First-principles data

## orthorhombic MgO₅Zr₂ (space group Cmcm)
HSE06 results
high-frequency dielectric constant ε∞: 3.53
lowest Γ-point optical vibrational wavenumber: 82 1/cm
top of the phonon spectrum at Γ with the LO–TO correction applied: 820 1/cm

## cubic Ge₂Lu₂O₇
r2SCAN results
high-frequency dielectric constant ε∞: 4.10
lowest Γ-point optical vibrational wavenumber: 52 1/cm
top of the phonon spectrum at Γ with the LO–TO correction applied: 783 1/cm

## monoclinic HfO₅Sc₂ (space group C2/c)
r2SCAN results
high-frequency dielectric constant ε∞: 4.26
lowest Γ-point optical vibrational wavenumber: 111 1/cm
top of the phonon spectrum at Γ with the LO–TO correction applied: 784 1/cm

## La2MgIrO6 (space group P21/c)
PBEsol+U results
high-frequency dielectric constant ε∞: 6.57
lowest Γ-point optical vibrational wavenumber: 79 1/cm
top of the phonon spectrum at Γ with the LO–TO correction applied: 692 1/cm

## triclinic Ba₂O₇V₂ (space group P1̄)
HSE06 results
high-frequency dielectric constant ε∞: 3.21
lowest Γ-point optical vibrational wavenumber: 35 1/cm
top of the phonon spectrum at Γ with the LO–TO correction applied: 981 1/cm

## monoclinic GeO₂ (space group Cm)
r2SCAN results
high-frequency dielectric constant ε∞: 3.94
lowest Γ-point optical vibrational wavenumber: 23 1/cm
top of the phonon spectrum at Γ with the LO–TO correction applied: 909 1/cm
experiment: GeO2 (P42/mnm): electronic permittivity = 4.1 (in the basal plane)

## orthorhombic CaGe₂O₅ (space group Pbam)
HSE06 results
high-frequency dielectric constant ε∞: 3.48
lowest Γ-point optical vibrational wavenumber: 123 1/cm
top of the phonon spectrum at Γ with the LO–TO correction applied: 807 1/cm

## Y2CoMnO6 (space group P21/c)
HSE06 results
high-frequency dielectric constant ε∞: 5.28
lowest Γ-point optical vibrational wavenumber: 104 1/cm
top of the phonon spectrum at Γ with the LO–TO correction applied: 696 1/cm

## monoclinic GaO₃Sc (space group C2/m)
r2SCAN results
high-frequency dielectric constant ε∞: 3.85
lowest Γ-point optical vibrational wavenumber: 95 1/cm
top of the phonon spectrum at Γ with the LO–TO correction applied: 798 1/cm

## monoclinic BiO₁₆Sc₃Ti₅ (space group C2/m)
r2SCAN results
high-frequency dielectric constant ε∞: 5.22
lowest Γ-point optical vibrational wavenumber: -81 1/cm
top of the phonon spectrum at Γ with the LO–TO correction applied: 849 1/cm

## BaTb2O4 (space group C2/m)
r2SCAN results
high-frequency dielectric constant ε∞: 4.07

## monoclinic Ca₂Ga₃LaO₁₄Si₂Zr (space group C2)
HSE06 results
high-frequency dielectric constant ε∞: 3.21
lowest Γ-point optical vibrational wavenumber: 52 1/cm
top of the phonon spectrum at Γ with the LO–TO correction applied: 1035 1/cm